Simulation summary

At the r²SCAN level, PbTiN2 (Ima2) shows a hole mass (harmonic mean over directions) of 0.639 m_e.
At the GGA-PBE level, NbMoSSe3 (Pmm2) shows a density of states within about 0.4 eV of the Fermi level of 0.456 states/eV per atom.
Measurements on SiS2 (Ibam) find a formation enthalpy of -250 kJ/mol (298 K, thermochemical tables). According to PBE+D3(BJ), orthorhombic SiS2 has a formation energy of -0.74 eV/atom.
According to GGA-PBE, HfMoCN (P3m1) (superlattice, 1/1 stacking) has a bulk modulus of 247 GPa.
At the PET-OMat-S (machine-learned potential) level, ordered NbMo1.5W1.5 (R-3m) (superlattice, 1/1 stacking) shows a bulk modulus of 249 GPa.
According to LDA (VWN), SnNi3 (Pmmn) has a density of states within about 0.4 eV of the Fermi level of 0.774 states/eV per atom.
According to optB88-vdW, an atomically thin sheet of ordered In0.5Ga0.5O (bilayer, 180° twist, O on top of In) (remark: doubtful) has a work function of 7.12 eV.
At the GGA-PBEsol level, Cd3ZnTeSSe2 (Pm) (superlattice, 1/1 stacking) (remark: doubtful: the cells may differ in a second way, such as a distortion that only some of them made, so their differences needn't come from the stated change) shows a hole mass (harmonic mean over directions) of 0.196 m_e.
According to GGA-PBEsol, ordered Zr0.5Ti0.5 (P-6m2) (superlattice, 1/1 stacking) has a theoretical band gap of 0.00 eV.
According to PET-OMat-S (machine-learned potential), Pd3CoS2Te2 (P3m1) has a volume of 18.3 Å³/atom.
According to GGA-PBE, CoCuAl2 (P4/mmm) has a lattice constant a of 2.884 Å, a lattice constant c of 6.008 Å, a density of 5.861 g/cm³, a mean distance to the nearest neighbour of 2.505 Å and a mean distance from Co to its 8 nearest neighbours of 2.475 Å.
At the PBE+D3(BJ) level, an atomically thin sheet of tin oxide SnO2 shows a theoretical band gap of 2.68 eV.
According to DFT-LDA, MoWO6 (P21/m) (2 + 2 superlattice) has a formation energy of -2.37 eV/atom.
According to PET-MAD-S 1.6 (machine-learned potential), Na2Mg2SbAs (Pmma) (1 + 1 superlattice) has a shear modulus (Hill average) of 12.72 GPa, a Young's modulus (Hill average) of 33.35 GPa, a Poisson's ratio (Hill average) of 0.310, a longitudinal speed of sound in a polycrystal of 3.789 km/s, a transverse speed of sound in a polycrystal of 1.986 km/s and an elastic Debye temperature of 226.2 K.
According to GGA-PBE, ZnHgSTe (P3m1) has a volume of 28.2 Å³/atom.
At the GGA-PBE level, Sc2InN3 (Immm) (remark: doubtful) shows a hole mass (harmonic mean over directions) of 0.589 m_e.
According to rVV10, an atomically thin sheet of WSeTe (remark: doubtful: it includes the strain energy of another functional's geometry) has a formation energy of -0.07 eV/atom.
At the MACE-MPA-0 (machine-learned potential) level, NbSiCSn (Pmn2_1) (remark: doubtful: it relaxed to a cell whose proportions differ from the given one's by over 8%) shows a formation energy of 0.12 eV/atom.
According to HSE06@PBE, an atomically thin sheet of molybdenum telluride MoTe2 (180°-twisted bilayer, Te-on-Te stacking) (remark: doubtful: the step to a band edge, which was taken from another method's bands, may not hold here) has a theoretical smallest direct gap of 1.652 eV.
At the rev-vdW-DF2 level, an atomically thin sheet of bismuth telluride Bi2Te3 (parallel-stacked bilayer with Te directly above non-interfacial Te) shows a theoretical smallest direct gap of 0.591 eV.
At the r²SCAN level, Au3CuSn4 (P2/m) shows a density of states within about 0.4 eV of the Fermi level of 0.333 states/eV per atom.
At the GGA-PBEsol level, HfZrCr2C2N2 (P3m1) (superlattice, 1/1 stacking) (remark: not the ground state) shows a formation energy of -0.44 eV/atom.
According to PBE+D3(BJ), an atomically thin sheet of MoSeTe (remark: doubtful) has an ionization energy of 5.46 eV.
According to HSE03, Mn2Ni2SeSTe2 (P3m1) (2 + 2 superlattice) (remark: doubtful) has a largest spin moment on one atom of 4.314 μB.
Measurements on WSi2 (I4/mmm) find a C44 of 211.6 GPa, a Poisson's ratio of 0.14 and a Debye temperature of 715 K. At the PET-MAD-S 1.6 (machine-learned potential) level, alpha-WSi2 shows an elastic constant C44 of 182.4 GPa, a Poisson's ratio (Hill average) of 0.164, a longitudinal speed of sound in a polycrystal of 6.647 km/s, a transverse speed of sound in a polycrystal of 4.213 km/s and an elastic Debye temperature of 581.8 K.
According to GGA-PBEsol, Ga3AlP2As2 (Cm) (remark: doubtful: it includes the strain energy of another functional's geometry) has a formation energy of -0.38 eV/atom.
At the GGA-PBEsol level, the lutetium iridium boride LuIr3B2 (P6/mmm) shows a density of 16.43 g/cm³, a mean distance to the nearest neighbour of 2.348 Å, a lattice constant a of 5.393 Å, a lattice constant c of 3.102 Å and a mean distance from Lu to its 20 nearest neighbours of 3.111 Å.
At the r²SCAN+D3(BJ) level, a sheet of InGaSe2 (two layers, turned 180°, Se over a hollow) (remark: doubtful) shows an electron affinity of 4.22 eV.
According to r²SCAN+D3(BJ)-ATM, the potassium lithium niobium oxide KLiNb2O6 (R3) has a mean electron effective mass of 1.16 m_e.
According to r²SCAN, BaSrTi2O6 (Pmma) (2 + 2 superlattice) (remark: doubtful) has a mean electron effective mass of 0.62 m_e.
At the PET-OMAD-S (machine-learned potential) level, the niobium lead sulfide NbPbS2 (P6_3/mmc) shows a formation energy of -0.98 eV/atom.
According to EAM (force field), CoPtNi4Cu2 (P3m1) (1 + 1 superlattice) has a shear modulus (Hill average) of 59.13 GPa, a Young's modulus (Hill average) of 157.0 GPa, an elastic constant C11 of 256.1 GPa, an elastic constant C12 of 138.1 GPa, an elastic constant C13 of 85.00 GPa and an elastic constant C33 of 245.5 GPa.